First-principles data

- NiAs-type NbS, -1.5% [1-100] uniaxial strain: DFT-HSE06 computed band gap 0.00 eV
- delafossite CuGaO2 [#166], +2.25% [1-100]/[0001] shear strain: DFT-HSE06 computed smallest direct gap 3.791 eV, energy relative to the unstrained cell 0.496 meV/atom, shear stress 0.624 GPa; vs experiment: unstrained CuGaO2 (Pna21): band gap = 1.47 eV (powder, diffuse reflectance absorption edge)